First-principles data

At the rVV10 level, NbVSi2 (Cmmm, #65) shows a Fermi-level density of states of 0.658 states/eV per atom and a mean Fermi velocity ⟨v_F⟩ of 4.887 10⁵ m/s.
According to HSE06@PBE, SnGe2Te2Se (P1) has a calculated band gap E_g of 0.51 eV.
At the DFT (LDA) level, Co4TiAl3 (Im-3m, #229) shows a magnetization M of 0.00 μ_B/atom.
At the DFT (r2SCAN) level, InF3 (P-3m1, #164) shows an atomic volume of 12.8 Å³ per atom. Measurements on InF3 (R-3c) find a volume of 15.19 Å³/atom (diffraction).
According to PET-OMAD-S (machine-learned potential), InB5AsSb5 (Cm, #8) has a lowest zone-centre optic mode frequency (negative when imaginary) of 49.16 1/cm.
According to DFT-PBEsol, K4AgAuBi2 (C2/m, #12) (+1% biaxial strain parallel to (100)) has a m_e* of 0.22 m_0.
At the SevenNet-0 (machine-learned potential) level, Ta2NbCo9 (P4/mmm, #123) (+0.75% [110] uniaxial strain) shows an elastic strain energy of 0.378 meV atom⁻¹ and a tension-positive uniaxial stress of 1.311 GPa.
According to DFT-PBEsol, Sn2GeSiS8 (Cmm2, #35) has a D_calc of 3.961 g cm⁻³, a mean distance to the closest neighbouring atom of 2.349 angstrom, a unit-cell parameter a of 8.288 angstrom, a unit-cell edge length b of 8.326 angstrom, a cell length c of 7.225 angstrom and a d_avg (S site to first-shell neighbours) of 2.438 angstrom.
At the PBE+D3(BJ) level, K2AgGaH6 (Fm-3m) shows a near-Fermi-level density of states (DOS, window half-width ≈ 0.2 eV) of 0.101 states/eV per atom.
According to MACE-MPA-0 (machine-learned potential), KLaHfZrO6 (F-43m, #216) has an atomic volume of 14.3 Å³ per atom.
According to rVV10, SiSI2 (C2/m, #12) has a ΔE_f of -0.24 eV atom⁻¹.
At the SevenNet-l3i5 (machine-learned potential) level, Li2CaMn3O8 (R-3m, #166) shows an atomic volume of 12.0 Å³ per atom.
According to DFT-PBE, MoW2NbC4 (Pmm2, #25) has a ΔE_f of -0.20 eV atom⁻¹.
According to DFT (r2SCAN), Zr2TiGeO8 (Cm) has a unit-cell parameter a of 11.74 angstrom, a unit-cell edge length b of 3.876 angstrom, a cell length c of 7.399 angstrom, a D_calc of 4.550 g cm⁻³, a mean distance to the closest neighbouring atom of 1.888 angstrom and a β angle of the conventional unit cell of 110.9 degrees.
According to hybrid DFT (HSE06), zinc-blende ScN has a calculated band gap E_g of 3.63 eV. In the lab, ScN (rock salt, Fm-3m) shows a band gap of 1.2 eV (ARPES).
According to optB88-vdW, InGaNAs (Pmm2) (remark: doubtful: it includes the strain energy of another functional's geometry) has a ΔE_f of -0.01 eV atom⁻¹.
According to DFT-PBE, MoVSeTe3 (P3m1) has a calculated band gap E_g of 0.00 eV.
At the DFT (LDA) level, Co2RuSi (Fm-3m, #225) (same cell size and shape as Co2MnSi) (remark: doubtful) shows a magnetization M of 0.66 μ_B/atom.
At the DFT (r2SCAN) level, Ru3Si2 (P-6m2) shows a ΔE_f of -0.12 eV atom⁻¹.
According to hybrid DFT (HSE06), a sheet of WS2 (-2% biaxial strain in its plane) has a VBM depth below vacuum of 6.12 eV.
At the DFT (LDA) level, MgCoGeO4 (Imma) shows a magnetization M of 0.00 μ_B/atom.
According to Tersoff (force field), 39R-SiC (+0.75% [0001] uniaxial strain) has an elastic strain energy of 0.955 meV atom⁻¹ and a tension-positive uniaxial stress of 3.928 GPa.
At the PET-OMAD-S (machine-learned potential) level, CdSnPBi (R3m, #160) shows a compression modulus of 40 GPa.
At the DFT (r2SCAN) level, Zr3Al (Pm-3n) shows a compression modulus of 101 GPa.